Q: What does HSE06 give for orthorhombic tridymite (silicon(IV) oxide) in C222_1 ((001) biaxial strain, ε∥ = +1%, ε⊥ = 0)?
A: The theoretical lowest direct bandgap is 7.353 eV.
As measured, unstrained SiO2 (P42/mnm) has an optical gap of 8.75 eV (single crystal, 290 K, optical absorption threshold).

Task: estimate the mBJ result for C4 Hf1 Sn2 Ti1 in P3m1 ((11-20) biaxial strain, ε∥ = -3%, ε⊥ = 0).
Answer: theoretical lowest direct bandgap 1.921 eV

Q: What does MN15-L give for Ca2Ge in Fm-3m (+0.75% biaxial strain in the (001) plane)?
A: The theoretical lowest direct bandgap is 0.620 eV.

Task: estimate the DD-PBE0 result for Ti3SeO5 in P31m.
Answer: theoretical lowest direct bandgap 3.294 eV

Q: What does r²SCAN0+SOC give for Ba4 S2 Se1 Te1 in Pmmm (uniaxial strain ε = +1.5% along [001])?
A: The theoretical lowest direct bandgap is 3.333 eV.

Q: What does LDA give for F6 Ga1 K1 Tl2 in Fm-3m?
A: The theoretical lowest direct bandgap is 4.311 eV.

Task: estimate the SCAN result for K2CaIBr3 in Cm (+2% uniaxial strain along [010]).
Answer: theoretical lowest direct bandgap 4.254 eV

Q: What does revM06 give for hafnium zirconate in Cmmm (at 3 GPa)?
A: The theoretical lowest direct bandgap is 7.447 eV.

Task: estimate the HSE06 result for Li2 Na1 P2 Y1 in P-3m1 (at the lattice parameters of NaLi2YAs2).
Answer: theoretical lowest direct bandgap 2.102 eV

Q: What does PBEsol give for CaY2SnO6 in R3?
A: The theoretical lowest direct bandgap is 3.770 eV.

Q: What does LDA give for Cd2 Se1 Te2 Zn1 in P3m1?
A: The theoretical lowest direct bandgap is 0.174 eV.

Task: estimate the HSE12s result for As1 Ru1 Ta1 in F-43m (at the lattice parameters of VRuAs).
Answer: theoretical lowest direct bandgap 2.603 eV

Q: What does r²SCAN+D4 give for Al5 As1 N2 P2 in I-4m2 (at 1.5 GPa)?
A: The theoretical lowest direct bandgap is 2.119 eV.

Task: estimate the HSE06 result for Cl1 Cs4 I4 Tl1 in I4 (uniaxial strain ε = -1.6% along [100]).
Answer: theoretical lowest direct bandgap 4.661 eV, energy relative to the unstrained structure 0.673 meV atom⁻¹ and stress along the uniaxial loading direction (positive for tension) -0.249 GPa

Task: estimate the HSE06 result for Lu1 O3 Y1 in Pnma ((001) biaxial strain, ε∥ = +4.5%, ε⊥ = 0).
Answer: theoretical lowest direct bandgap 5.540 eV

Q: What does HSE06 give for S1 Se2 Zn3 in P3m1?
A: The theoretical lowest direct bandgap is 2.557 eV.

Q: What does r²SCANh give for beta-sodium tetrathioantimonate?
A: The theoretical lowest direct bandgap is 3.172 eV.

Q: What does HSE06 give for 3R-silver indium oxide (-1.6% equibiaxial strain in (11-20))?
A: The theoretical lowest direct bandgap is 2.725 eV.
Experimentally, unstrained AgInO2 (3-layer polytype, R-3m) has a smallest direct gap of 3.0 eV (powder, diffuse reflectance).

Q: What does HSE06 give for CaB2Se4 in Cccm?
A: The theoretical lowest direct bandgap is 2.404 eV.

Task: estimate the evGW0@r²SCAN result for O6 Sb1 Sc1 Sr2 in C2/m.
Answer: theoretical lowest direct bandgap 6.669 eV

Task: estimate the PBEsol result for Al2 Ga2 In3 N7 in I-4m2.
Answer: theoretical lowest direct bandgap 0.746 eV

Task: estimate the LDA result for Al2 As1 O8 Sb1 in Cmmm.
Answer: theoretical lowest direct bandgap 1.818 eV

Q: What does r²SCAN+D4 give for As1 B1 Si2 in I-42d (at 1.5 GPa)?
A: The theoretical lowest direct bandgap is 0.228 eV.

Task: estimate the HSE06 result for HfZrN2O in I4mm (+1.5% uniaxial strain along [110], other dimensions held).
Answer: theoretical lowest direct bandgap 2.852 eV

Task: estimate the PBEsol result for MgCO3 in P321 (+2% uniaxial strain along [0001]).
Answer: theoretical lowest direct bandgap 5.170 eV

Q: What does HSE06 give for Al3 As3 In1 P1 in Pmm2 (uniaxial strain ε = -2% along [010])?
A: The theoretical lowest direct bandgap is 1.945 eV.

Task: estimate the PBE0 result for AlIn3P4 in P-43m (-3% uniaxial strain along [111]).
Answer: theoretical lowest direct bandgap 2.621 eV
In the lab, AlIn3P4 (alloy, P63mc) shows a band gap of 2.05 eV (nanostructure, 300 K, cathodoluminescence).

Q: What does r²SCANh give for Zn3Mg2STe4 in R3m (on the lattice of Cd3Mg2STe4)?
A: The theoretical lowest direct bandgap is 1.262 eV.

Q: What does HSE06 give for CdGa4P4Se in R3m (+1.8% shear strain between [1-100] and [11-20])?
A: The theoretical lowest direct bandgap is 2.026 eV, the energy relative to the unstrained structure is 1.097 meV atom⁻¹ and the shear stress is 0.896 GPa.

Task: estimate the rev-vdW-DF2 result for Al4P3As in P3m1.
Answer: theoretical lowest direct bandgap 1.994 eV

Q: What does r²SCAN0 give for Mg1 Sr1 Te2 in R-3m (at the lattice parameters of CaMgTe2)?
A: The theoretical lowest direct bandgap is 4.230 eV.

Q: What does DSH give for As2 Mg1 in I4_122?
A: The theoretical lowest direct bandgap is 1.542 eV.